First-principles data

At the PET-OMAD-S (machine-learned potential) level, InScY2N4 (space group R3m, rhombohedral) shows a softest optical mode frequency at q = 0 (negative if unstable) of 93.11 1/cm. At the GGA-PBEsol level, 2H-CuAlO2 (space group P63/mmc) shows a softest optical mode frequency at q = 0 (negative if unstable) of 72.42 1/cm, a mean electronic dielectric constant ε_∞ of 5.652, a static refractive index n(0) averaged over directions of 2.377 and an optical anisotropy Δn (n_e − n_o) of -0.348. In the lab, CuAlO2 (R-3m) shows an electronic permittivity of 3.6 (single crystal, along c, refractive index from interference fringes).